Simulation summary

At the PBEsol level, TaRu in P4/mmm (-0.5% biaxial strain in the (100) plane) shows a cell volume per atom of 15.4 Å^3/atom. As measured, unstrained TaRu (P4/mmm) has a volume of 15.37 Å³/atom (diffraction).

According to MACE-MPA-0+D3(BJ) (machine-learned potential), Br1 Cl1 I1 Y1 in P1̄ (-0.5% uniaxial strain parallel to [010]) has a cell volume per atom of 30.6 Å^3/atom.

At the r2SCAN level, Heusler Co2FeIn in Fm-3m shows a cell volume per atom of 13.1 Å^3/atom. In experiments on it, the volume is 11.67 Å³/atom (diffraction).

According to PBEsol, Al8 Ir1 in I4/mmm (-0.75% biaxial strain parallel to (110)) has a cell volume per atom of 15.2 Å^3/atom.

According to PET-OMat-S (machine-learned potential), Al6 Ru1 W5 in Immm has a cell volume per atom of 15.4 Å^3/atom.

According to r2SCAN, Cd4 S5 Zn1 in R3m has a cell volume per atom of 24.2 Å^3/atom.

According to r2SCAN, Nb7W5 in Cmmm has a cell volume per atom of 17.0 Å^3/atom.

At the PBEsol level, ScIr2Hf in Fm-3m shows a cell volume per atom of 16.7 Å^3/atom.

At the rVV10 level, C₈H₉N₃O₂S₂ in P1̄ shows a cell volume per atom of 10.0 Å^3/atom. Experimentally, it has a volume of 10.53 Å³/atom (293 K, diffraction).

At the PBEsol level, Co2Ag2Cu3 in R3m (at 9 GPa) shows a cell volume per atom of 12.1 Å^3/atom.

According to PET-OMat-S (machine-learned potential), C2 Cr1 Hf4 Te1 in P6̄m2 has a cell volume per atom of 16.8 Å^3/atom.

According to MACE-MPA-0 (machine-learned potential), Co1 Ge2 in Cmce (+3% biaxial strain parallel to (100)) has a cell volume per atom of 15.1 Å^3/atom.

According to PBEsol, Ta3B4 in Immm (+2.4% biaxial strain in the (001) plane) has a cell volume per atom of 10.6 Å^3/atom. Measurements on unstrained Ta3B4 (Immm) find a volume of 10.30 Å³/atom (diffraction).

According to HSE06, Co7 Ni2 Y3 in R3̄m (remark: doubtful) has a cell volume per atom of 15.6 Å^3/atom.

At the HSE06 level, CaPd3B in Pm-3m shows a cell volume per atom of 15.6 Å^3/atom.

At the HSE06+D3 level, C₁₀H₁₂P₂O₄ in P1̄ (pressurized to 1 GPa) shows a cell volume per atom of 9.9 Å^3/atom.

At the PBEsol level, Ba1 Ca1 Mn1 O4 in I4mm (+1% uniaxial strain parallel to [001]) shows a cell volume per atom of 13.0 Å^3/atom.

According to HSE06, Ta5Al in C2/m (at 3 GPa) has a cell volume per atom of 17.5 Å^3/atom.

At the SOGGA level, Ag3 Ba1 Ca2 O6 in C2/m shows a cell volume per atom of 14.1 Å^3/atom.

According to PBEsol, BaCu2P2 in P4/nmm (+3% biaxial strain in the (001) plane) has a cell volume per atom of 18.1 Å^3/atom.

At the r2SCAN level, Ba2 O7 Ru2 in Fd3̄m shows a cell volume per atom of 13.8 Å^3/atom.

According to r2SCAN+rVV10, α-SnSe (-1.5% uniaxial strain parallel to [001]) has a cell volume per atom of 27.2 Å^3/atom. In the lab, unstrained SnSe (Fm-3m) shows a volume of 27.27 Å³/atom (diffraction).

According to PBEsol, Au1 La5 S8 in I4̄ has a cell volume per atom of 22.6 Å^3/atom.

According to r2SCAN+rVV10, Be2 S7 Zn5 in R3m (+2% biaxial strain parallel to (0001)) has a cell volume per atom of 18.5 Å^3/atom.

According to r2SCAN+D3(BJ), C₁₀H₁₈Br₂N₄S₂Sn in P1̄ (pressurized to 1 GPa) has a cell volume per atom of 10.4 Å^3/atom. Measurements on C10H18Br2N4S2Sn (P-1) at ambient pressure find a volume of 11.75 Å³/atom (293 K, diffraction).

At the Stillinger-Weber (force field) level, Cd4 S1 Se2 Te1 in Amm2 shows a cell volume per atom of 28.4 Å^3/atom.

According to r2SCAN, Ga2 Se4 Te1 in I4/m (+1% uniaxial strain parallel to [001]) has a cell volume per atom of 27.0 Å^3/atom.

According to PBEsol, Al1 Cr1 Fe2 in F4̄3m (remark: doubtful) has a cell volume per atom of 11.5 Å^3/atom.

At the r2SCAN level, Cr1 Mo6 Nb1 in Cmmm shows a cell volume per atom of 15.4 Å^3/atom.

According to PET-OMat-S (machine-learned potential), NbW4 in I4/m has a cell volume per atom of 16.5 Å^3/atom.

At the r2SCAN level, Cd1 S2 Sn4 Te3 in I4/mmm shows a cell volume per atom of 28.9 Å^3/atom.

According to r2SCAN, Cd2WNbN4 in P-6m2 has a cell volume per atom of 11.7 Å^3/atom.